{"formula": "CoFe", "sg": "Cmmm", "xc": "GGA-PBE", "mass density [g/cm³]": 8.366, "⟨dNN⟩ [Å]": 2.447, "a [Å]": 2.825, "unit cell dimension b [Å]": 4.035, "unit-cell parameter c [Å]": 3.997, "min. NN distance for Co [Å]": 2.447, "expt.": "CoFe (phase not stated): density = 8031 kg/m³"}
{"formula": "Fe3Co2Ni", "sg": "P4/mmm", "case": "sheared by +1.8% between the [100] and [001] axes", "xc": "GGA-PBEsol", "N(E) within ~0.2 eV of EF [states/eV per atom]": 1.055, "spin polarisation near the Fermi level [%]": -74.20, "highest spin moment of any atom [μB]": 2.705, "strain energy [meV atom⁻¹]": 1.433, "τ [GPa]": 2.325}
{"formula": "Fe3Sn2", "sg": "R-3m", "xc": "SCAN", "remark": "doubtful: it includes the strain energy of another functional's geometry", "formation energy [eV atom⁻¹]": 0.00}
{"formula": "AgCu4CoSn2", "sg": "R3m", "xc": "PET-OMat-S (machine-learned potential)", "volume per atom [Å^3/atom]": 15.0}
{"formula": "SrGaSnH", "sg": "P3m1", "xc": "GW (G₀W₀@PBE)", "calculated bandgap energy [eV]": 0.77}
{"formula": "CdTaO3", "sg": "Pm-3m", "xc": "GGA-PBE", "volume per atom [Å^3/atom]": 13.1}
{"formula": "W2CoPt", "sg": "Pmm2", "xc": "PET-MAD-S 1.6 (machine-learned potential)", "volume per atom [Å^3/atom]": 14.2}
{"formula": "NiAs-type MnSe", "case": "uniaxial strain ε = +1% along [1-100]", "xc": "GGA-PBE", "total magnetic moment per atom [Bohr magnetons per atom]": 0.00}
{"formula": "In2Al2P3Sb", "sg": "Pm", "xc": "GGA-PBEsol", "Voigt–Reuss–Hill shear modulus [GPa]": 31.32, "Young's modulus (Voigt–Reuss–Hill average) [GPa]": 80.83, "ν_VRH": 0.290, "empirical Vickers hardness estimate [GPa]": 4.729, "polycrystalline longitudinal sound velocity [km s⁻¹]": 5.048, "polycrystalline shear wave velocity [km s⁻¹]": 2.744}
{"formula": "Cs2PtI6", "sg": "Fm-3m", "case": "+2.4% biaxial strain in the (111) plane", "xc": "GGA-PBEsol", "electron effective mass m* [m_0]": 0.36}
{"formula": "KMgH3", "sg": "Pm-3m", "xc": "SevenNet-l3i5 (machine-learned potential)", "remark": "without LO-TO splitting", "highest Γ-point phonon frequency [cm-1]": 899}
{"formula": "Fe2CoNi", "sg": "Pmm2", "xc": "EAM (force field)", "remark": "doubtful: it relaxed to a cell whose proportions differ from the given one's by over 8%", "Voigt–Reuss–Hill shear modulus [GPa]": 54.52, "Young's modulus (Voigt–Reuss–Hill average) [GPa]": 146.7, "ν_VRH": 0.345, "polycrystalline longitudinal sound velocity [km s⁻¹]": 5.264, "polycrystalline shear wave velocity [km s⁻¹]": 2.561, "θD^el [K]": 380.1}
{"formula": "TiTaSiGe", "sg": "Pmmm", "xc": "rev-vdW-DF2", "formation energy [eV atom⁻¹]": -0.31}
{"formula": "WMo3Te8", "sg": "Imm2", "case": "+0.5% uniaxial strain along [001]", "xc": "rev-vdW-DF2", "a [Å]": 3.531, "unit cell dimension b [Å]": 28.11, "unit-cell parameter c [Å]": 6.154, "mass density [g/cm³]": 8.115, "⟨dNN⟩ [Å]": 2.733, "shortest Mo–X distance (X in the first shell) [Å]": 2.731}
{"formula": "Ga2InC2", "sg": "I4/mmm", "xc": "MACE-MPA-0 (machine-learned potential)", "stiffness matrix element C44 [GPa]": 30.99}
{"formula": "Nb3MoRu5Co3", "sg": "Pmm2", "xc": "WC", "N(E) within ~0.4 eV of EF [states/eV per atom]": 1.079}
{"formula": "MoWB8", "sg": "C2/m", "case": "uniaxial strain ε = -1.2% along [001]", "xc": "PET-MAD-S 1.6 (machine-learned potential)", "volume per atom [Å^3/atom]": 8.4}
{"formula": "Sr3Ti2SnO9", "sg": "P-3m1", "xc": "GGA-PBE", "calculated lowest direct band-gap energy E_dir [eV]": 2.581}
{"formula": "CdI2", "case": "freestanding sheet, under an in-plane biaxial strain of +1%", "xc": "r²SCAN", "valence band maximum below the vacuum level [eV]": 6.77}
{"formula": "MgIn2HfO6", "sg": "P-3m1", "case": "+0.75% uniaxial strain along [11-20]", "xc": "optB88-vdW", "electron effective mass m* [m_0]": 0.31}
{"formula": "SnGe2C", "sg": "R3m", "xc": "MACE-MPA-0 (machine-learned potential)", "stiffness matrix element C44 [GPa]": 29.75, "ν_VRH": 0.339, "empirical Vickers hardness estimate [GPa]": 5.003, "polycrystalline longitudinal sound velocity [km s⁻¹]": 4.815, "polycrystalline shear wave velocity [km s⁻¹]": 2.376, "θD^el [K]": 295.0}
{"formula": "In3GaSe3S", "sg": "P3m1", "case": "+2.4% (0001) biaxial strain", "xc": "PBE+D3(BJ)", "strain energy [meV atom⁻¹]": 7.409, "mean in-plane stress (negative in compression) [GPa]": 1.842}
{"formula": "TaTiV2O8", "sg": "Cm", "case": "-3% biaxial strain in the (001) plane, other dimensions held", "xc": "GGA-PBEsol", "⟨dNN⟩ [Å]": 1.830, "shortest O–X distance (X in the first shell) [Å]": 1.719, "maximum first-shell bond length around oxygen [Å]": 2.196}
{"formula": "L12 Cu3Al", "xc": "r²SCAN", "N(E) within ~0.2 eV of EF [states/eV per atom]": 0.285, "mean Fermi velocity ⟨vF⟩ [10⁵ m/s]": 11.26}
{"formula": "Ta2O5", "sg": "Cm", "xc": "GGA-PBE", "volume per atom [Å^3/atom]": 13.2, "expt.": "Ta2O5 (Pmmm): volume = 12.73 Å³/atom (diffraction)"}
{"formula": "Pb2SnRuO6", "sg": "P4/mmm", "xc": "LDA", "total magnetic moment per atom [Bohr magnetons per atom]": 0.10}
{"formula": "PbCdSe2", "sg": "Cm", "case": "same cell size and shape as PbCdS2", "xc": "GGA-PBE", "electron effective mass m* [m_0]": 0.45}
{"formula": "YAlN2", "sg": "R3m", "xc": "PET-OMAD-S (machine-learned potential)", "lowest zone-center optical phonon frequency (negative if imaginary) [cm-1]": 143.2}
{"formula": "V3Mn3Pb2", "sg": "Pm", "xc": "GGA-PBEsol", "volume per atom [Å^3/atom]": 14.9}
{"formula": "Cd4SSe2Te", "sg": "Pmm2", "case": "uniaxial strain ε = -2% along [010]", "xc": "GGA-PBEsol", "maximum first-shell bond length around selenium [Å]": 2.642, "average Poisson strain [%]": 0.719}
{"formula": "ZrCr6Ga6", "sg": "Immm", "xc": "GGA-PBE", "a [Å]": 5.027, "unit cell dimension b [Å]": 8.608, "unit-cell parameter c [Å]": 8.643}
{"formula": "SrRuO3", "sg": "I4/mcm", "case": "-3% (001) biaxial strain", "xc": "r²SCAN", "a [Å]": 5.359, "unit-cell parameter c [Å]": 8.204, "mass density [g/cm³]": 6.673, "⟨dNN⟩ [Å]": 2.080, "shortest Sr–X distance (X in the first shell) [Å]": 2.525, "maximum first-shell bond length around strontium [Å]": 3.094, "expt.": "unstrained SrRuO3 (orthorhombic perovskite, Pnma): density = 6518 kg/m³, or 6.518 g/cm³"}